Within r²SCAN, monoclinic In₂O(PO₄) (C2/m, no. 12) is found to have a ΔE_f of -2.04 eV/atom.
monoclinic NiSnSb (P2₁/c, no. 14) was studied in r²SCAN, where its density equals 8.02 g/cm^3, its decomposition energy (negative if stable) equals 32 meV/atom, its cohesive energy per atom equals 3.63 eV/atom and its density of states at the Fermi level equals 0.29 per eV per atom.
Within HSE06, Cu2B2Se3S (C2) is found to have a V/N of 16.2 Å³/atom.
Within HSE06, beta-NaFeO₂ is found to have a V/N of 13.6 Å³/atom. Experimentally, it has a volume of 13.60 Å³/atom (diffraction).
orthorhombic AgGa₃As₂Se₂ (Fmm2, no. 42) was studied in r²SCAN, where its density equals 5.42 g/cm^3, its decomposition energy (negative if stable) equals 67 meV/atom and its cohesive energy per atom equals 3.20 eV/atom.
Within r²SCAN, cubic ThBi (Fm3̄m, no. 225) is found to have a V/N of 34.2 Å³/atom.
cubic Ca₃LaH₈ (Pm3̄m, no. 221) (wavelength: 633, thickness: 10) was studied in r²SCAN, where its CIELAB red–green component equals 10, its CIE b* equals -8, its C* equals 12, its solar absorptivity of a planar surface equals 70 %, its visible light transmittance of a film 10 nm thick equals 91 % and its spectral width of the hyperbolic region equals 0.00 eV.
Within r2SCAN+DMFT at 600 K with a fixed double counting, tetragonal TiNiCu (I4mm, no. 107) is found to have a relative DMFT spectral weight of the magnetic ions at the poorer gap edge (taken as 0 for no gap or a gap set by a wide band) of 0.00 %.
anti-K2NiF4-type Ba₄Bi₂O was studied in r2SCAN+rVV10, where its modulus of rigidity (G) equals 22 GPa and its elastic modulus (E) equals 55 GPa.
monoclinic Sr₃SnCl₈ (Pm, no. 6) was studied in r2SCAN+rVV10, where its calculated band gap equals 3.70 eV.
Nb6W5Rh (Immm) (double counting: fixed, kelvin: 600) was studied in PBEsol+DMFT at 600 K with a fixed double counting, paramagnetic, where its DMFT spectral gap in the paramagnetic state equals 0.0 eV, its m*/m_band (DMFT) equals 1.04, its Sommerfeld coefficient γ per formula unit from DMFT equals 15.5 mJ/(mol K²), its max. long-lived local moment m_z (DMFT, PM phase) equals 0.00 μB and its largest equal-time local moment ⟨m_z²⟩^(1/2) from dynamical mean-field theory (DMFT) equals 1.71 μB.
Within r²SCAN, monoclinic Mn₃Pt₇ (C2/m, no. 12) is found to have a modulus of rigidity (G) of 85 GPa and an elastic modulus (E) of 224 GPa.